DFT results

Crystal  Space group  System  experiment  Method  Remark  Calculated E_g (direct) [eV]
cubic SrTiO3  Pm-3m  -1.2% uniaxial strain along [110]  unstrained SrTiO3 (Pm-3m): smallest direct gap = 3.85 eV (spectroscopic ellipsometry at room temperature)  HSE06  -  3.638
BAlN₂  Cm, monoclinic  -  -  RPBE  -  4.420
Ga2TeSe  P-6m2  -0.8% uniaxial strain along [11-20]  GaTe0.5Se0.5 (alloy, monoclinic, C2/m): band gap = 1.8 eV (nanostructure, photoluminescence)  PBE+rVV10L  -  0.205
Ga4P2AsSb  R3m  -  -  r2SCAN0  -  1.011
BaSi₆N₈  Imm2, orthorhombic  +1% biaxial strain in (100), no Poisson relaxation  -  PBE  -  3.572
ordered GaP₀.₂₅As₀.₇₅  I4̄2m, tetragonal  biaxially strained by -3% in the (001) plane  GaP0.25As0.75 (alloy, F-43m): band gap = 1.72 eV (film, photoluminescence)  HSE06@PBE  -  1.385
BiSbTe₃  -  2D form, both in-plane lattice constants changed by +3%  -  PBEsol  -  0.951
ordered Ge₀.₅Si₀.₅O₂  Cmmm, orthorhombic  uniaxial strain ∥ [100]: +1%  -  GW (G₀W₀@PBE)  -  5.469
Hg6Si2O7  C2/m  +2% biaxial strain in the (010) plane, other dimensions held  -  PBE+D3(BJ)  -  1.343
HfSiC2  P63mc  -  -  PBEsol  -  1.046
zinc-blende gallium monoarsenide  -  biaxially strained by -3% in the (001) plane  unstrained GaAs (sphalerite, F-43m): band gap = 1.43 eV (at Γ)  PBE  -  0.259
InGaAlSb3  P3m1  +2.25% uniaxial strain along [1-100], other dimensions held  -  r²SCAN  doubtful: the gap is so narrow that the bands may be crossed or inverted  0.060
InNO₄  P3₂21, trigonal  under uniaxial strain of -3% in the [112̄0] direction, other dimensions fixed  -  HSE06@PBE  -  3.896
ordered W₀.₅Mo₀.₅Se₂  -  2D form, both in-plane lattice constants changed by +2.4%  -  PBE  -  1.367
rock-salt rubidium hydride  -  +1.5% biaxial strain in (001), no Poisson relaxation  unstrained RbH (Fm-3m): optical gap = 4.91 eV (at an unstated temperature, by optical transmission)  HSE06@PBE  -  3.831
SnCdO₂  P4mm, tetragonal  -  -  LDA  -  1.079